r2SCAN meta-GGA predicts that Sr4WSnO8 (space group P4/mmm) (+4.5% uniaxial strain along [100]) has a lattice constant c of 12.63 Å, a density of 6.225 g/cm³, a mean distance to the nearest neighbour of 2.141 Å, a shortest distance from W to its first shell of neighbours of 1.983 Å, a longest distance from W to its first shell of neighbours of 2.080 Å and a mean transverse strain of -0.925 %. r2SCAN meta-GGA predicts that V2Ru4ZnSi (space group P4/nmm) (+1.5% biaxial strain in the (100) plane) has a lattice constant c of 12.10 Å, a density of 9.366 g/cm³, a mean distance to the nearest neighbour of 2.522 Å, a shortest distance from Zn to its first shell of neighbours of 2.591 Å, a longest distance from Zn to its first shell of neighbours of 2.993 Å and a strain normal to the (100) plane of -1.208 %. r2SCAN meta-GGA gives BaZrAs2 (space group P6_3/mmc) (-1% biaxial strain in the (10-10) plane) a lattice constant c of 14.67 Å, a density of 5.929 g/cm³, a mean distance to the nearest neighbour of 2.886 Å, a shortest distance from As to its first shell of neighbours of 2.774 Å, a longest distance from As to its first shell of neighbours of 2.790 Å and a strain normal to the (10-10) plane of 0.846 %. HSE06 hybrid DFT predicts that chalcopyrite zinc germanium diarsenide (+1% biaxial strain in the (100) plane) has a lattice constant c of 11.32 Å, a density of 5.204 g/cm³, a mean distance to the nearest neighbour of 2.454 Å, a shortest distance from As to its first shell of neighbours of 2.447 Å, a longest distance from As to its first shell of neighbours of 2.476 Å and a strain normal to the (100) plane of -0.899 %. In the lab, unstrained ZnGeAs2 (chalcopyrite, I-42d) shows a = 5.67, c = 11.14 Å and a density of 5.32 g/cm³. r²SCAN+D3(BJ) predicts that Bi2Ge3O9 (space group P63/m) (-3.6% biaxial strain in the (11-20) plane) has a lattice constant c of 9.498 Å, a density of 6.605 g/cm³, a mean distance to the nearest neighbour of 1.787 Å, a shortest distance from O to its first shell of neighbours of 1.717 Å, a longest distance from O to its first shell of neighbours of 1.796 Å and a strain normal to the (11-20) plane of 2.162 %. Experimentally, unstrained Bi2Ge3O9 (P63/m) has a = 7.006, c = 9.786 Å (diffraction). HSE06+D3 gives HfTiSnS6 (space group R-3) (+2.25% uniaxial strain along [11-20]) a lattice constant c of 35.99 Å, a density of 4.430 g/cm³, a mean distance to the nearest neighbour of 2.482 Å, a shortest distance from S to its first shell of neighbours of 2.406 Å, a longest distance from S to its first shell of neighbours of 2.593 Å and a mean transverse strain of -0.520 %. r2SCAN meta-GGA predicts that Sc2GaAlN4 (space group I-4) (-3% uniaxial strain along [110]) has a lattice constant c of 9.348 Å, a density of 4.040 g/cm³, a mean distance to the nearest neighbour of 1.955 Å, a shortest distance from Ga to its first shell of neighbours of 1.968 Å, a longest distance from Ga to its first shell of neighbours of 1.973 Å and a mean transverse strain of 1.078 %. r2SCAN meta-GGA gives LaIrAs (space group I4_1md) (-1.5% uniaxial strain along [100]) a lattice constant c of 15.02 Å, a density of 10.19 g/cm³, a mean distance to the nearest neighbour of 2.707 Å, a shortest distance from La to its first shell of neighbours of 3.200 Å, a longest distance from La to its first shell of neighbours of 3.335 Å and a mean transverse strain of 0.535 %.